Computed values

## orthorhombic Na$_{2}$GeO$_{3}$ [Cmc2$_{1}$, No. 36], biaxially strained by -1.5% in the (001) plane
HSE06@PBE results
calculated bandgap energy: 4.97 eV

## α-Zn$_{3}$P$_{2}$
PBE0@PBE results
calculated bandgap energy: 1.68 eV
expt.: band gap 1.5 eV

## orthorhombic SnO [Cmce, No. 64], optimized starting from the Cmca phase
DFT (r2SCAN) results
calculated bandgap energy: 1.68 eV
expt.: SnO (P4/nmm): band gap 0.7 eV (indirect, optical absorption)

## MoSTe [R3m], -2.4% biaxial strain in the (0001) plane, other dimensions held
HSE06@PBE results
calculated bandgap energy: 0.91 eV

## trigonal GePb$_{5}$ [P3m1, No. 156]
DFT-PBEsol results
calculated bandgap energy: 0.00 eV

## orthorhombic Nb$_{2}$VSi$_{6}$ [C222, No. 21]
DFT (r2SCAN) results
calculated bandgap energy: 0.00 eV

## cubic ordered Mg$_{0.75}$Cd$_{0.25}$S [P$\bar{4}$3m, No. 215], under biaxial strain of -4.5% in the (111) plane, other dimensions fixed
DFT-PBEsol results
calculated bandgap energy: 2.84 eV

## orthorhombic InB$_{3}$N$_{4}$ [Pmm2, No. 25]
PBE+D3(BJ) results
calculated bandgap energy: 0.00 eV

## La2PdTi3O10 [I-4m2]
DFT-PBEsol results
remark: doubtful: the gap is so narrow that the bands may be crossed or inverted
calculated bandgap energy: 0.07 eV

## trigonal SnSi$_{5}$C$_{4}$Ge$_{2}$ [P3m1, No. 156], under biaxial strain of +1.5% in the (10$\bar{1}$0) plane, other dimensions fixed
GFN1-xTB (tight binding) results
calculated bandgap energy: 0.00 eV

## trigonal MoSSe [P$\bar{3}$m1, No. 164]
PBE+D3(BJ) results
calculated bandgap energy: 0.55 eV
expt.: MoSSe (P3m1): optical gap 1.78 eV (film, 1 layer, 0 K, photoluminescence of the neutral exciton)

## trigonal VSnPtSe$_{6}$ [P3m1, No. 156], biaxially strained by +1% in the (0001) plane
DFT (r2SCAN) results
calculated bandgap energy: 0.00 eV